crystal; space group; system; method; result; lab value
2H-silicon carbide; P6_3mc; -1.5% biaxial strain in the (10-10) plane; DFT (PBEsol); "unit-cell edge length c 4.975 Å; mass density 3.296 g cm⁻³; average nearest-neighbour interatomic distance 1.868 Å; distance from silicon to the closest atom in its first coordination shell 1.868 Å; longest Si–X distance (X = first-shell neighbor) 1.878 Å; strain perpendicular to the (10-10) plane 0.522 %"; "unstrained SiC (2H (wurtzite), P63mc): a = 3.08, c = 5.05 Å; unstrained SiC (2H wurtzite, P63mc): density 3.2 g/cm³ (single crystal, X-ray density, X-ray diffraction)"
Nd2SbO2; I4/mmm; +1% biaxial strain in the (110) plane; DFT (PBE); unit-cell edge length c 13.85 Å; unstrained Nd2SbO2 (I4/mmm): c = 13.555 Å (single crystal, 293 K, single-crystal X-ray diffraction)